1. wurtzite-derived Zn₂PN₃, substitutional Se impurity at the P site, 1 in 6: GW (G₀W₀@HSE06) calculated widest gap in the density of states around E_F 2.050 eV, calculated highest occupied to lowest unoccupied eigenvalue gap 2.050 eV [expt.: undoped Zn2PN3 (Cmc21): band gap 4.2 eV (powder, N K-edge X-ray emission and absorption spectroscopy)]
2. rhombohedral BaTiO₃ in R3m: r2SCAN+D3(BJ)-ATM calculated widest gap in the density of states around E_F 2.805 eV, calculated highest occupied to lowest unoccupied eigenvalue gap 2.805 eV [expt.: BaTiO3 (perovskite, P4mm): band gap 3.3 eV (approximate)]
3. Zr₂Sn₃S₅Se₅ in P3m1, substitutional As impurity at the Se site (site 5 of 5), 1 in 15: HSE06+D3(BJ) (remark: doubtful) calculated widest gap in the density of states around E_F 0.577 eV
4. zinc-blende BeS in F-43m, Si substituting for Be, 1 in 27: hybrid DFT (HSE06) calculated widest gap in the density of states around E_F 2.355 eV, calculated highest occupied to lowest unoccupied eigenvalue gap 0.888 eV [expt.: undoped BeS (F-43m): band gap 5.5 eV]
5. Sc₃Ga₃Al₂N₈ in P4̄, neutral Ga-on-Sc antisite defect (site 1 of 2), 32-atom cell: hybrid DFT (HSE06) calculated widest gap in the density of states around E_F 4.063 eV, calculated highest occupied to lowest unoccupied eigenvalue gap 4.063 eV
6. CsAlTe₃ in P2₁/c: hybrid DFT (HSE06) calculated widest gap in the density of states around E_F 2.010 eV, calculated highest occupied to lowest unoccupied eigenvalue gap 2.010 eV
7. Zn2SnGeAs4 in I-4, Si substituting for Sn, 1 in 5: hybrid DFT (HSE06) calculated widest gap in the density of states around E_F 0.937 eV, calculated highest occupied to lowest unoccupied eigenvalue gap 0.937 eV
8. cubic CaSiO3 perovskite in Pm-3m, Ir substituting for Ca, 1 in 7: TASK calculated widest gap in the density of states around E_F 1.735 eV, calculated highest occupied to lowest unoccupied eigenvalue gap 1.607 eV